Cr3FeO6 [Cmc21] was studied in PBE+U, where its unit-cell edge length a equals 8.014 Å, its b-axis length equals 10.05 Å and its length of lattice vector c equals 5.097 Å.

Within DFT (r2SCAN), orthorhombic Ba3Al2Si2 [Immm] (+1% biaxial strain in the (001) plane) is found to have a unit-cell edge length a of 4.349 Å, a b-axis length of 5.192 Å, a length of lattice vector c of 19.83 Å, a density of 3.873 g/cm³, a ⟨d_NN⟩ of 2.984 Å and a shortest Al–neighbor distance in the first coordination shell of 2.560 Å. As measured, Ba3Al2Si2 (Immm) has a = 4.204, b = 5.081, c = 19.57 Å (diffraction, on the paper's own axes).

orthorhombic B8N6PAs [Pmm2] (at 1.5 GPa) was studied in PBE+D3(BJ), where its unit-cell edge length a equals 2.689 Å, its b-axis length equals 12.70 Å, its length of lattice vector c equals 4.772 Å, its density equals 2.817 g/cm³, its ⟨d_NN⟩ equals 1.520 Å and its shortest N–neighbor distance in the first coordination shell equals 1.357 Å.

trigonal InB2N2Sb [P3m1] (at 1.5 GPa) was studied in r²SCAN+D3(BJ), where its unit-cell edge length a equals 2.780 Å, its length of lattice vector c equals 10.64 Å, its density equals 6.669 g/cm³, its ⟨d_NN⟩ equals 1.868 Å, its shortest N–neighbor distance in the first coordination shell equals 1.610 Å and its maximum first-shell N–neighbour separation r_max equals 1.665 Å.

Within DFT-PBE, hexagonal LuMn6Pb6 [P6/mmm] is found to have a unit-cell edge length a of 5.705 Å and a length of lattice vector c of 9.549 Å.

Within DFT-PBE, FeB-type titanium monosilicide [Pnma] (-1.5% biaxial strain in the (001) plane) is found to have a unit-cell edge length a of 6.436 Å, a b-axis length of 3.592 Å, a length of lattice vector c of 5.045 Å, a density of 4.326 g/cm³, a ⟨d_NN⟩ of 2.469 Å and a shortest Si–neighbor distance in the first coordination shell of 2.386 Å. Measurements on TiSi (Pnma) find a = 6.55, b = 3.64, c = 4.99 Å (published cell of synthetic TiSi, on the paper's own axes). Measurements on unstrained TiSi (orthorhombic, Pnma) find a density of 4.32 g/cm³ (theoretical density).

monoclinic TiVGeSi3 [C2] (+1.6% uniaxial strain along [001]) was studied in DFT-PBE, where its unit-cell edge length a equals 4.764 Å, its b-axis length equals 8.221 Å, its length of lattice vector c equals 4.958 Å, its density equals 5.032 g/cm³, its ⟨d_NN⟩ equals 2.545 Å and its shortest Ti–neighbor distance in the first coordination shell equals 2.555 Å.

orthorhombic potassium stannate [Pnma] was studied in DFT-PBEsol, where its unit-cell edge length a equals 5.760 Å, its b-axis length equals 10.34 Å, its length of lattice vector c equals 6.974 Å, its density equals 3.918 g/cm³, its ⟨d_NN⟩ equals 2.214 Å and its shortest K–neighbor distance in the first coordination shell equals 2.632 Å. Experimentally, it has a = 5.74, b = 10.34, c = 7.14 Å (diffraction, on the paper's own axes) and a density of 3.83 g/cm³ (X-ray density, X-ray diffraction).

Within DFT-PBE, hexagonal AuCuV2Se4 [P-6m2] (at 10 GPa) is found to have a unit-cell edge length a of 3.176 Å, a length of lattice vector c of 15.78 Å, a density of 8.170 g/cm³, a ⟨d_NN⟩ of 2.364 Å, a shortest V–neighbor distance in the first coordination shell of 2.416 Å and a maximum first-shell V–neighbour separation r_max of 2.428 Å.

Within DFT-PBE, tetragonal Ti2Nb2Ni2C [I-4m2] is found to have a unit-cell edge length a of 8.209 Å and a length of lattice vector c of 11.49 Å.

Within DFT (LDA), tetragonal SrNbO2Se [P4/mmm] is found to have a unit-cell edge length a of 4.040 Å, a length of lattice vector c of 5.109 Å, a density of 5.805 g/cm³, a ⟨d_NN⟩ of 2.294 Å, a shortest Nb–neighbor distance in the first coordination shell of 2.020 Å and a maximum first-shell Nb–neighbour separation r_max of 2.020 Å.

Within DFT-PBEsol, HfTi2Ni2Si3 [Pm] is found to have a unit-cell edge length a of 4.610 Å, a b-axis length of 3.676 Å, a length of lattice vector c of 6.710 Å, a density of 6.984 g/cm³, a ⟨d_NN⟩ of 2.371 Å and an interaxial angle β in the conventional cell of 95.75 degrees.

orthorhombic In3NAs2 [Imm2] (+3% biaxial strain in the (001) plane) was studied in DFT-PBEsol, where its unit-cell edge length a equals 4.141 Å, its b-axis length equals 12.59 Å, its length of lattice vector c equals 5.422 Å, its density equals 5.972 g/cm³, its ⟨d_NN⟩ equals 2.338 Å and its shortest As–neighbor distance in the first coordination shell equals 2.612 Å.

trigonal Ga3AlAs4 [P3m1] (at 3 GPa) was studied in DFT-PBE, where its unit-cell edge length a equals 4.004 Å, its length of lattice vector c equals 13.18 Å, its density equals 4.861 g/cm³, its ⟨d_NN⟩ equals 2.456 Å, its shortest Al–neighbor distance in the first coordination shell equals 2.449 Å and its maximum first-shell Al–neighbour separation r_max equals 2.459 Å.

Within DFT-PBEsol, triclinic Hf2ZrTiO8 [P1] is found to have a unit-cell edge length a of 5.031 Å, a b-axis length of 5.096 Å, a length of lattice vector c of 5.234 Å, a density of 7.832 g/cm³ and a ⟨d_NN⟩ of 2.006 Å.

cubic praseodymium [Fm-3m] was studied in DFT-PBEsol, where its unit-cell edge length a equals 4.494 Å, its density equals 10.31 g/cm³ and its ⟨d_NN⟩ equals 3.177 Å. When Pr (hexagonal, P63/mmc) is measured, the density is 6.773 g/cm³.